r2SCAN meta-GGA run on tetragonal SrTiO3 (I4/mcm) finished: atomic volume = 11.9 Å3/atom [lab value: volume 11.84 Å³/atom (diffraction)]
r2SCAN meta-GGA run on MnLi4OF4 (I4/mmm, No. 139) finished: atomic volume = 8.9 Å3/atom
r2SCAN meta-GGA run on PbGe2 (I41/amd) finished: atomic volume = 28.8 Å3/atom
r2SCAN+rVV10 run on Ca3Ga2N4 (C2/c) finished: atomic volume = 13.5 Å3/atom
r2SCAN meta-GGA run on delafossite AlAuO2 (R-3m, No. 166) finished: atomic volume = 11.1 Å3/atom
r2SCAN meta-GGA run on Sc2B2N (R-3m) finished: atomic volume = 10.6 Å3/atom
r2SCAN+rVV10 run on Pt7Pr5Sr2 (Pnma, No. 62) finished: atomic volume = 24.7 Å3/atom
r2SCAN meta-GGA run on L10 PdNi (P4/mmm, No. 123) finished: atomic volume = 12.9 Å3/atom
r2SCAN meta-GGA run on MoCsAsO6 (P43, No. 78) finished: atomic volume = 13.7 Å3/atom
DFT (PBEsol) run on ZrMoTc2 (Fm-3m) finished: atomic volume = 15.8 Å3/atom
HSE06 hybrid DFT run on BiNaTe2 (R-3m, No. 166) finished: atomic volume = 32.8 Å3/atom
r2SCAN meta-GGA run on W2Sr3O9 (R-3c, No. 167) finished: atomic volume = 13.3 Å3/atom